Computed values

Q: What does GFN1-xTB (tight binding) give for In₂Al₂PAs₃ (R3m) (strained +3.38% in shear between [11̄00] and [112̄0]) (remark: without LO-TO splitting)?
A: The top zone-centre optical mode is 364 cm⁻¹.

Q: What does rVV10 give for SnIn₂Te₄ (R3̄m) (remark: without LO-TO splitting)?
A: The top zone-centre optical mode is 137 cm⁻¹.

Q: What does DFT-r2SCAN give for In₅NP₂As₂ (R3m) (remark: without LO-TO splitting)?
A: The top zone-centre optical mode is 509 cm⁻¹.

Task: estimate the PET-OMAD-S (machine-learned potential) result for YTaAs (I4/mmm) (under biaxial strain of +2.25% in the (001) plane) (remark: without LO-TO splitting).
Answer: top zone-centre optical mode 200 cm⁻¹

Task: estimate the PET-MAD-S 1.6 (machine-learned potential) result for CsCl-type PdIn (+2% (111) biaxial strain, out-of-plane dimension fixed) (remark: without LO-TO splitting).
Answer: top zone-centre optical mode 130 cm⁻¹

Task: estimate the DFT-r2SCAN result for MgO2 (Pa-3) (-3% uniaxial strain along [001]) (remark: without LO-TO splitting).
Answer: top zone-centre optical mode 917 cm⁻¹

Q: What does DFT-r2SCAN give for MgCd₂STe₂ (C2) (remark: doubtful; without LO-TO splitting)?
A: The top zone-centre optical mode is 296 cm⁻¹.

Q: What does DFT-r2SCAN give for elemental gallium (Ga) (R3̄m) (at 1 gigapascals) (remark: without LO-TO splitting)?
A: The top zone-centre optical mode is 291 cm⁻¹.
Measurements on Ga (Cmce) at ambient pressure find a highest zone-centre phonon of 246 cm⁻¹ (Raman scattering).

Q: What does DFT-HSE06 give for Cs₃O₄F (I4/mmm) (remark: without LO-TO splitting)?
A: The top zone-centre optical mode is 1271 cm⁻¹.

Task: estimate the DFT-HSE06 result for Zn₄SeS₂Te (Cm) (ε_[100] = +3.6%, uniaxial) (remark: without LO-TO splitting).
Answer: top zone-centre optical mode 281 cm⁻¹

Q: What does N12 give for antifluorite dimagnesium silicide (under biaxial strain of -1% in the (111) plane) (remark: without LO-TO splitting)?
A: The top zone-centre optical mode is 322 cm⁻¹.
When unstrained Mg2Si (Fm-3m) is measured, the highest zone-centre phonon is 266.9 cm⁻¹ (300 K, infrared-active TO mode).

Q: What does DFT-HSE06 give for wurtzite zinc telluride (under biaxial strain of +3% in the (112̄0) plane) (remark: without LO-TO splitting)?
A: The top zone-centre optical mode is 168 cm⁻¹.
As measured, unstrained ZnTe (zinc blende, F-43m) has a highest zone-centre phonon of 177 cm⁻¹ (single crystal, 300 K, off-resonance Raman).

Task: estimate the DFT-r2SCAN result for Cu₂TlBSe₄ (I4̄) (remark: without LO-TO splitting).
Answer: top zone-centre optical mode 509 cm⁻¹

Task: estimate the PET-MAD-S 1.6 (machine-learned potential) result for barium hexafluorohafnate (BaHfF₆) (R3̄m) (remark: without LO-TO splitting).
Answer: top zone-centre optical mode 601 cm⁻¹

Q: What does DFT-r2SCAN give for Mg₂Pb₃S₅ (R3̄m) (ε_[11̄00] = -1%, uniaxial) (remark: without LO-TO splitting)?
A: The top zone-centre optical mode is 327 cm⁻¹.

Task: estimate the SevenNet-0 (machine-learned potential) result for Si₆CSn₂Ge₃ (C2) (under biaxial strain of -0.8% in the (001) plane) (remark: without LO-TO splitting).
Answer: top zone-centre optical mode 577 cm⁻¹

Task: estimate the DFT-HSE06 result for Pt2CoAl3 (P4/mmm) (-1.5% uniaxial strain along [110]) (remark: without LO-TO splitting).
Answer: top zone-centre optical mode 391 cm⁻¹

Task: estimate the MACE-MPA-0+D3(BJ) (machine-learned potential) result for ScAuSe₂ (P3̄m1) (remark: without LO-TO splitting).
Answer: top zone-centre optical mode 207 cm⁻¹

Task: estimate the rVV10 result for Hf₃WSe₅Te₃ (P3m1) (remark: without LO-TO splitting).
Answer: top zone-centre optical mode 218 cm⁻¹

Q: What does CHGNet 0.3.0 (machine-learned potential) give for MAX-phase Ti₂AlN (+1% (0001) biaxial strain, out-of-plane dimension fixed) (remark: without LO-TO splitting)?
A: The top zone-centre optical mode is 398 cm⁻¹.

Q: What does MACE-MPA-0 (machine-learned potential) give for Lu3CuO6 (P-1) (+3% uniaxial strain along [100]) (remark: without LO-TO splitting)?
A: The top zone-centre optical mode is 608 cm⁻¹.

Q: What does DFT-r2SCAN give for YGa₄AlAs₆ (P3m1) (remark: without LO-TO splitting)?
A: The top zone-centre optical mode is 362 cm⁻¹.

Q: What does rVV10 give for Ti₂SSe₃ (P1̄) (remark: without LO-TO splitting)?
A: The top zone-centre optical mode is 331 cm⁻¹.

Task: estimate the HSE12s result for BaMgCu2P2 (P-3m1) (remark: without LO-TO splitting).
Answer: top zone-centre optical mode 267 cm⁻¹

Task: estimate the DFT-PBEsol result for zinc dioxide (ZnO₂) (Pa3̄) (under biaxial strain of +1% in the (001) plane) (remark: without LO-TO splitting).
Answer: top zone-centre optical mode 863 cm⁻¹

Q: What does DFT-HSE06 give for Ba2SrWO6 (Fm-3m) (remark: without LO-TO splitting)?
A: The top zone-centre optical mode is 865 cm⁻¹.

Task: estimate the MACE-MPA-0 (machine-learned potential) result for Co₂NiGe₂ (R3m) (at 4 gigapascals) (remark: without LO-TO splitting).
Answer: top zone-centre optical mode 266 cm⁻¹

Q: What does DFT-PBEsol give for ScCuHfS₄ (Imma) (remark: without LO-TO splitting)?
A: The top zone-centre optical mode is 379 cm⁻¹.

Task: estimate the rVV10 result for zirconium(IV) telluride (ZrTe₂) (R3̄m) (remark: without LO-TO splitting).
Answer: top zone-centre optical mode 200 cm⁻¹

Task: estimate the vdW-DF result for TaNi (P4/nmm) (remark: without LO-TO splitting).
Answer: top zone-centre optical mode 222 cm⁻¹

Q: What does DFT-r2SCAN give for RhNiAl₂ (Cmmm) (remark: without LO-TO splitting)?
A: The top zone-centre optical mode is 365 cm⁻¹.

Task: estimate the DFT-PBEsol result for NaSrInF6 (P312) (on the lattice of NaSrGaF6) (remark: without LO-TO splitting).
Answer: top zone-centre optical mode 520 cm⁻¹